First-principles data

* LaMnSi (lanthanum manganese silicide) (No. 129): vdW-DF-cx density of states within about 0.2 eV of the Fermi level 0.669 states/eV per atom, spin polarisation near the Fermi level -53.37 %, largest spin moment on one atom 2.073 μB [observed: ordered moment = 3.27 μB (powder, for Mn, 1.4 K, neutron diffraction)]
* Y-Al-Ga compound YAlGa (No. 187): LDA (VWN) density of states within about 0.2 eV of the Fermi level 0.504 states/eV per atom, mean Fermi velocity 5.522 10⁵ m/s
* LiAu2ZnAl (P3m1): r²SCAN-L density of states within about 0.2 eV of the Fermi level 0.336 states/eV per atom
* Mn-Ni compound MnNi2 (No. 227): r²SCAN (remark: not the ground state) density of states within about 0.2 eV of the Fermi level 0.779 states/eV per atom, spin polarisation near the Fermi level -60.72 %, largest spin moment on one atom 4.029 μB
* Mn-Fe-Zn compound MnFe2Zn4 (No. 166): GAM density of states within about 0.2 eV of the Fermi level 0.869 states/eV per atom, spin polarisation near the Fermi level -67.54 %, largest spin moment on one atom 3.571 μB
* Zr3RhIn3Ge2 (zirconium rhodium indium germanide) (No. 189): optB88-vdW density of states within about 0.2 eV of the Fermi level 0.865 states/eV per atom
* Hf-Mo compound Hf2Mo (No. 63), constrained to the Ta2Mo lattice: vdW-DF3-opt2 density of states within about 0.2 eV of the Fermi level 1.149 states/eV per atom
* Cu-Ga compound Cu2Ga3 (No. 164), uniaxial strain ∥ [0001]: +1.5%: MGGAC density of states within about 0.2 eV of the Fermi level 0.341 states/eV per atom